DFT results

* rhombohedral SnBaF₄ (R-3m): HSE06@PBE computed band-gap energy 4.9 eV
* tetragonal NbLaSr₂O₆ (P4/mmm): LDA computed band-gap energy 0.0 eV
* orthorhombic SiO₂ (Cmce), uniaxial [010] strain of +1%: PBEsol computed band-gap energy 5.5 eV; vs experimental value: unstrained SiO2 (phase not stated): band gap = 9.0 eV (indirect)
* Cs2InSbBrCl5 (I4mm): HSE06@PBE computed band-gap energy 1.4 eV
* trigonal Sn₃Mg₄SiAs₈ (P3m1): HSE06 computed band-gap energy 0.0 eV
* rhombohedral ZrHfO₄ (R-3m), at a pressure of 6 GPa: HSE06@PBE computed band-gap energy 5.5 eV
* tetragonal HfO₂: optB88-vdW computed band-gap energy 4.9 eV; vs experimental value: HfO2 (monoclinic, P21/c): band gap = 5.7 eV
* trigonal WTiCN (P3m1), uniaxial [0001] strain of -2%: PBEsol computed band-gap energy 0.0 eV
* hexagonal GeSiC₂ (P-6m2), P-6m2-type order, 50% pairs of dissimilar atoms: GFN1-xTB (tight binding) (remark: doubtful: it relaxed to a cell whose proportions differ from the given one's by over 8%) computed band-gap energy 2.1 eV
* HgPNI2 (Amm2): rev-vdW-DF2 computed band-gap energy 1.0 eV
* monoclinic Zn₃CdS₃Se (Pm): PBEsol computed band-gap energy 1.5 eV
* WSe₂, 2D sheet: HSE06 computed band-gap energy 2.2 eV
* KNbO3 (Amm2), +1.5% shear strain between [100] and [010]: PBE0 computed band-gap energy 4.1 eV
* rhombohedral GaP (R-3m): HSE06@PBE computed band-gap energy 1.4 eV; vs experimental value: GaP (zincblende, F-43m): band gap = 2.25 eV (indirect)
* tetragonal SnTi₂CaO₆ (P4/mmm): HSE06 computed band-gap energy 2.6 eV
* In6Se5S, sheet: PBE0@PBE computed band-gap energy 2.9 eV
* tetragonal Zr₃HfO₈ (P-4m2): GW (G0W0 from PBE) computed band-gap energy 5.6 eV
* Cu2CdSnO4 (C2/m): LDA+U computed band-gap energy 0.3 eV
* zincite (ZnO): vdW-DF-C09 computed band-gap energy 0.9 eV; vs experimental value: band gap = 3.2 eV (300 K)
* trigonal ZrHf₃S₃Se₅ (P3m1), +2.4% biaxial strain parallel to (0001): HSE06@PBE computed band-gap energy 1.3 eV
* trigonal AlGa₃N₄ (P3m1): HSE06@PBE computed band-gap energy 3.8 eV; vs experimental value: AlGa3N4 (alloy, P63mc): band gap = 3.95 eV (film, 106 nm, 300 K, spectroscopic ellipsometry)
* MgSc7 (P-6m2), +1.2% biaxial strain in the (0001) plane: LAK computed band-gap energy 0.0 eV
* Zn2STe (R3m): PBE computed band-gap energy 0.3 eV; vs experimental value: ZnS0.5Te0.5 (alloy): band gap = 2.36 eV
* InSbSeTe₂, 2D sheet, lattice parameters set to BiSbSeTe₂ values: PBE computed band-gap energy 0.6 eV
* cubic ZnAg₃ (Pm-3m), lattice parameters set to Hg₃Zn values: PBE+SOC computed band-gap energy 0.0 eV
* cubic PbFCl (F-43m), lattice parameters set to BaFCl values: LDA (VWN) computed band-gap energy 3.6 eV; vs experimental value: unstrained PbFCl (P4/nmm): optical gap = 4.59 eV (single crystal, transmission edge)
* orthorhombic V₂Nb₂CN₃ (Imm2): PBE computed band-gap energy 0.0 eV
* monoclinic Ni₂PtTiSi₄ (Pm), at a pressure of 15 GPa: LDA computed band-gap energy 0.0 eV
* MnNi2Zn (Pmmm), +1.5% shear strain between [010] and [100]: PBEsol computed band-gap energy 0.0 eV
* cubic RbF (Fm-3m): SCAN computed band-gap energy 6.3 eV; vs experimental value: band gap = 10.3 eV
* rhombohedral Si₆C₅Ge (R3): HSE06@PBE computed band-gap energy 2.3 eV
* trigonal Mo₂SSe₃ (P3m1), -1.5% biaxial strain parallel to (0001): PBE+D3(BJ) computed band-gap energy 0.7 eV